Calculated properties

fluoborite (Mg3BO3F3) was studied in r²SCAN, where its elastic shear modulus equals 67 GPa and its Young's modulus E equals 169 GPa.

KSeO2F (space group P21/m) was studied in r2SCAN+rVV10, where its elastic shear modulus equals 12 GPa and its Young's modulus E equals 32 GPa.

CrB-type SrGe (space group Cmcm) was studied in r²SCAN, where its elastic shear modulus equals 31 GPa and its Young's modulus E equals 74 GPa.

Ta3In2Cl9 (space group C2/m) was studied in r²SCAN, where its elastic shear modulus equals 5 GPa and its Young's modulus E equals 14 GPa.

Sr2Zn5Al5 (space group Pmmm) was studied in r²SCAN, where its elastic shear modulus equals 40 GPa and its Young's modulus E equals 100 GPa.

GaSr4Si3 (space group Pmm2) was studied in r2SCAN+rVV10, where its elastic shear modulus equals 33 GPa and its Young's modulus E equals 80 GPa.

ZrY2O5 (space group P2_1/c) was studied in r²SCAN, where its elastic shear modulus equals 78 GPa and its Young's modulus E equals 201 GPa.

Within r²SCAN, Al2NiHf6 (space group P-62m) is found to have an elastic shear modulus of 75 GPa and a Young's modulus E of 187 GPa.

CoY2BaO5 (space group Immm) was studied in r2SCAN+U, where its elastic shear modulus equals 71 GPa and its Young's modulus E equals 181 GPa.

Within r²SCAN, MnFe2Ge2 (space group Pmma) is found to have an elastic shear modulus of 71 GPa and a Young's modulus E of 175 GPa.

Within r²SCAN, La3SbO7 (space group Cmcm) is found to have an elastic shear modulus of 69 GPa and a Young's modulus E of 175 GPa.

AgAlO2 (space group P63/mmc) was studied in r²SCAN, where its elastic shear modulus equals 64 GPa and its Young's modulus E equals 171 GPa.

Within r2SCAN+rVV10, BaZn(BO3)F (space group P-6) is found to have an elastic shear modulus of 32 GPa and a Young's modulus E of 88 GPa.

Cd2SeS (space group R3m) was studied in r²SCAN, where its elastic shear modulus equals 16 GPa and its Young's modulus E equals 44 GPa.

Ga2CuAsSe2 (space group I-4m2) was studied in r²SCAN, where its elastic shear modulus equals 36 GPa and its Young's modulus E equals 92 GPa.

Within r²SCAN, AgPbSbS3 (space group P21/c) is found to have an elastic shear modulus of 13 GPa and a Young's modulus E of 33 GPa.

Si2Te3 (space group P-31m) was studied in r2SCAN+D4, where its elastic shear modulus equals 14 GPa and its Young's modulus E equals 37 GPa.

RuMgLaSrO6 (space group P2_1) was studied in r²SCAN, where its elastic shear modulus equals 79 GPa and its Young's modulus E equals 201 GPa.

Within r²SCAN, Y6IrO12 (space group R-3) is found to have an elastic shear modulus of 72 GPa and a Young's modulus E of 186 GPa.

Within r²SCAN, MAX-phase Ti2GeC is found to have an elastic shear modulus of 115 GPa and a Young's modulus E of 281 GPa.

Within r²SCAN, Y5Ge4 (space group Cmce) is found to have an elastic shear modulus of 29 GPa and a Young's modulus E of 76 GPa.

Tl6Si2O7 (space group P-3) was studied in r²SCAN, where its elastic shear modulus equals 13 GPa and its Young's modulus E equals 31 GPa.

Within r²SCAN, GeSiO4 (space group P3_121) is found to have an elastic shear modulus of 35 GPa and a Young's modulus E of 83 GPa.

Within r²SCAN, InCd6Sr2 (space group P-3m1) is found to have an elastic shear modulus of 10 GPa and a Young's modulus E of 27 GPa.

zinkosite (ZnSO4) was studied in r²SCAN, where its elastic shear modulus equals 39 GPa and its Young's modulus E equals 101 GPa.

In the lab, Fe2ZnO4 (Fd-3m) shows a shear modulus of 62.5 GPa (single crystal, Hill average of ultrasonic elastic constants of Watanabe et al.). spinel Fe2ZnO4 was studied in r²SCAN, where its elastic shear modulus equals 71 GPa and its Young's modulus E equals 188 GPa.

Within r²SCAN, NdGa3(BO3)4 (space group R32) is found to have an elastic shear modulus of 65 GPa and a Young's modulus E of 175 GPa.

Within r²SCAN, AlIrLa4 (space group F-43m) is found to have an elastic shear modulus of 18 GPa and a Young's modulus E of 47 GPa.

Within r²SCAN, Pd5Se (space group C2/m) is found to have an elastic shear modulus of 37 GPa and a Young's modulus E of 102 GPa.

SnBaLi2Te4 (space group I-42m) was studied in LDA, where its elastic shear modulus equals 14 GPa and its Young's modulus E equals 37 GPa.

Within r²SCAN, Ta3O7F (space group Cmm2) is found to have an elastic shear modulus of 113 GPa and a Young's modulus E of 292 GPa.

VP2 (space group C2/m) was studied in r²SCAN, where its elastic shear modulus equals 130 GPa and its Young's modulus E equals 308 GPa.